Computed values

ZnMnF4 [Cmmm] / r2SCAN+U / volume per atom: 12.3 Å³/atom
europium borate (EuBO<sub>3</sub>) [#167] / the free ion's multiplets / free-ion μ<sub>eff</sub> of the f ion at 300 K: 3.1 Bohr magnetons
C15 TaV<sub>2</sub> / r2SCAN meta-GGA / shear modulus: 32 GPa / elastic modulus: 91 GPa [measured: shear modulus = 47.8 GPa (10 K, resonant ultrasound spectroscopy); TaV2 (alloy, Im-3m): Young's modulus = 143.8 GPa (295 K, resonant ultrasound spectroscopy)]
Rb2CuTaS4 [F222] / r2SCAN+rVV10 / net spin moment: 0.00 Bohr magnetons per atom